Computed values

LiLuSi2O6 (No. 148) was studied in DFT-PBEsol, where its θD from elastic constants equals 636.3 K. LuSb2O4Cl (No. 123) was studied in DFT-PBEsol, where its effective mass of electrons equals 0.25 m_0. Within DD-r²SCANH, Mg2BeHgZn2Te6 (C2) is found to have a calculated Eg of 2.39 eV. Within optPBE-vdW, W2V2CN3 (No. 65) is found to have an electronic DOS in a window of about ±0.2 eV centered on the Fermi energy of 0.763 states/eV per atom. Within r²SCAN+D3(BJ), Hf3Zr2S6Se4 (No. 156) is found to have a lowest zone-centre optic mode frequency (negative when imaginary) of 12.88 cm^-1. Fr2CuBr5 (No. 123) was studied in hybrid DFT (HSE06) (remark: doubtful: it relaxed to a cell whose proportions differ from the given one's by over 8%), where its formation enthalpy equals -1.09 eV per atom. Within DFT-PBEsol, Cs3La3Te2S4 (P1) is found to have a direction-averaged optical dielectric constant of 5.383 and a n_avg (long-wavelength limit, mean over directions) of 2.320. Within r²SCAN+SOC, Ta3Ru (P4/mmm) is found to have an electronic DOS in a window of about ±0.2 eV centered on the Fermi energy of 0.381 states/eV per atom and an average Fermi velocity of 5.969 10⁵ m/s. SrCuSn2Si (No. 107) (lattice parameters set to SrPtSn2Si values) was studied in hybrid DFT (HSE06), where its lowest zone-centre optic mode frequency (negative when imaginary) equals 83.20 cm^-1. Within DFT-PBEsol, TiMo2S5Se (No. 156) is found to have a calculated Eg of 0.00 eV. PtCoO2 delafossite was studied in DFT-PBEsol, where its average volume per atom equals 10.1 A^3/atom. Within hybrid DFT (HSE06), Na2InGaSe4 (No. 82) (at p = 0.5 GPa) is found to have a lattice parameter a of 6.647 Å, a length of lattice vector c of 10.24 Å, a mass density of 4.011 g/cm³, an average distance from each atom to its closest neighbor of 2.548 Å, a minimum distance from Ga to its nearest neighbors of 2.408 Å and a longest Ga–X distance (X = first-shell neighbor) of 2.408 Å. CsAgSe (No. 129) was studied in DFT (LDA), where its lowest zone-centre optic mode frequency (negative when imaginary) equals 12.03 cm^-1. Within DFT (r2SCAN), Ta4GaSiN2 (No. 187) (remark: doubtful) is found to have an intrinsic resistivity at 300 K of 89.8 μΩ·cm. ScAlIr2 (No. 123) was studied in PET-OMAD-S (machine-learned potential), where its θD from elastic constants equals 380.4 K. Within r²SCAN+SOC, SrMg2Pd (R3m) is found to have an electronic DOS in a window of about ±0.2 eV centered on the Fermi energy of 0.570 states/eV per atom and an average Fermi velocity of 6.112 10⁵ m/s. Within PET-MAD-S 1.6 (machine-learned potential), MgZnO2 (Pmmn) (+1% biaxial strain in the (100) plane) is found to have a mean κ_lat (T = 300 K) of 10.25 W/m-K and a mean κ_lat of the monoisotopic crystal at T = 300 K of 10.40 W/m-K. Within r²SCAN+D4, NaZnSeH (No. 166) (remark: without LO-TO splitting) is found to have a maximum zone-center phonon frequency (no LO-TO splitting) of 1689 cm^-1. Within N12, CsRb2Br3 (P-3m1) is found to have a B0 of 11 GPa. Cd5ZnSe4Te2 (No. 8) was studied in rev-vdW-DF2 (remark: doubtful: the gap is so narrow that the bands may be inverted), where its orientationally averaged effective hole mass (harmonic average) equals 0.124 m_0. Within DFT (r2SCAN), Cd3In2GaAs3S3 (No. 8) is found to have a ⟨dNN⟩ (As site, 4-fold coordination) of 2.572 Å. Within HSEsol, ZnNi2In (No. 123) is found to have a polycrystalline shear wave velocity of 2.074 km s⁻¹ and a θD from elastic constants of 295.8 K. Within DFT (LDA), AuPSeS (No. 1) (remark: doubtful: it includes the strain energy of another functional's geometry) is found to have an alloy formation enthalpy from the Cm parent compounds AuPS2 and AuPSe2 of 4.077 meV atom⁻¹. Experimentally, Ba2BiTaO6 (R-3) has a band gap of 3.2 eV (film, 40 nm, optical absorption). Within hybrid DFT (HSE06), rhombohedral Ba2BiTaO6 (-1% biaxial strain parallel to (10-10)) (remark: doubtful: the cells may differ in a second way, such as a distortion that only some of them made, so their differences needn't come from the stated change) is found to have a calculated smallest valence-to-conduction band gap at the same k-point of 3.482 eV. Within MS-B86bl, Ta2Ni4Al3Ge3 (I4/mmm) is found to have an average volume per atom of 13.4 A^3/atom. Within DFT-PBEsol, TiSi4C5 (P3m1) is found to have an elastic tensor component C13 of 78.49 GPa, an elastic tensor component C33 of 471.6 GPa, an elastic tensor component C44 of 32.58 GPa and a Poisson's ratio (Voigt–Reuss–Hill average) of 0.312. Within DFT-PBEsol, chalcopyrite magnesium silicon nitride (No. 122) (under uniaxial strain of +3% in the [110] direction) is found to have an average volume per atom of 10.7 A^3/atom. Within MACE-MPA-0 (machine-learned potential), Fe2CoMn2Ni (P4mm) is found to have a formation enthalpy of 0.03 eV per atom. Within PET-MAD-S 1.6 (machine-learned potential), ScAlCO (No. 186) (under uniaxial strain of -1.6% in the [1-100] direction) is found to have a strain energy of 2.718 meV atom⁻¹ and a uniaxial stress (+ tensile, − compressive) of -4.813 GPa. Within r²SCAN+SOC, CaMgIn (No. 139) is found to have an average volume per atom of 28.0 A^3/atom. Within DFT (r2SCAN), TiVGe (No. 139) (under uniaxial strain of +0.5% in the [100] direction) (remark: without LO-TO splitting) is found to have a maximum zone-center phonon frequency (no LO-TO splitting) of 322 cm^-1. Within HSE12, delta′-niobium mononitride (No. 194) is found to have an electronic DOS in a window of about ±0.2 eV centered on the Fermi energy of 0.111 states/eV per atom.